Within mBJ, arsenic replacing sulfur (AsS) (next to 2 Cd and 2 Hg) in CdHg$_4$S$_5$ (Imm2) (As doping level: 10%) is found to have a calculated largest energy gap near the Fermi level of 0.701 eV and a calculated ε(lowest unoccupied) − ε(highest occupied) of 0.000 eV.
Within HSE06, a sheet of Sc2Te3 (R-3m) (1 layer) is found to have a calculated E$_g$ of 1.1 eV.
A (010) film of Ga2AlNP2 (about 7 Å thick (on the ordered crystal's own axes), with Sb for the outermost P) was studied in PBE, where its E$_{vac}$ − E$_{VBM}$ equals 5.1 eV.
Within vdW-DF2, SnC$_3$Si$_{12}$ (P3m1) (remark: doubtful: it includes the strain energy of another functional's geometry) is found to have an E$_{form}$ of 0.4 eV/atom.
Within PET-OMAD-S (machine-learned potential), In$_3$Al$_2$P$_5$(11-20) (R3m) (t$_{film}$ = 8.2 Å) is found to have a surface formation energy of 0.8 J m⁻².
A neutral Cd vacancy in CdZnTe2 (R3m) (28-atom cell, from the pure elements) was studied in MACE-MPA-0+D3(BJ) (machine-learned potential), where its E$_{form}$ equals 1.4 eV.
Within SevenNet-0 (machine-learned potential), ruthenia(100) (P4$_2$/mnm) (t$_{film}$ = 11.2 Å) is found to have a surface formation energy of 1.4 J m⁻².
Rh$_2$CdPb$_2$Ge (Fmm2) was studied in SevenNet-0 (machine-learned potential), where its E$_{form}$ equals -0.2 eV/atom.
GeSi5C6 (P3m1) was studied in GFN1-xTB (tight binding), where its calculated largest energy gap near the Fermi level equals 2.333 eV and its calculated ε(lowest unoccupied) − ε(highest occupied) equals 2.333 eV.
VNbO$_4$(100) (I-4m2) (t$_{film}$ = 7.8 Å) was studied in PBEsol (remark: doubtful: it includes the strain energy of another functional's geometry), where its surface formation energy equals 0.9 J m⁻².
Within PBEsol, anticotunnite sodium monosulfide(001) (t$_{film}$ = 12.5 Å) is found to have an electron affinity of 2.0 eV.
A (100)-oriented surface of rutile (titanium(IV) oxide) (t$_{film}$ = 6.9 Å) was studied in HSEsol, where its calculated E$_g$ equals 3.7 eV. Experiment gives bulk TiO2 (rutile, P42/mnm) a band gap of 3.03 eV.
vanadium oxymonochloride (Pmmn) was studied in HSE06, where its largest on-site spin moment equals 1.875 Bohr magnetons. Experiment gives VOCl (Pmmn) an ordered moment of 1.48 μB (orthorhombic, for V, 4 K).
Within RPBE, CdCoF$_4$(010) (Cmmm) (t$_{film}$ = 13.9 Å) is found to have a surface formation energy of 0.4 J m⁻².
A neutral vacancy on the aluminum sublattice (VAl) (site 4 of 10) in Al$_{10}$Sb$_5$PAs$_4$ (P1) (40-atom supercell) was studied in WC, where its calculated largest energy gap near the Fermi level equals 0.557 eV and its calculated ε(lowest unoccupied) − ε(highest occupied) equals 0.000 eV.
Within r2SCAN, Pt2Mo-type VNi$_2$(001) (Immm) (t$_{film}$ = 7.4 Å) is found to have a calculated E$_g$ of 0.0 eV.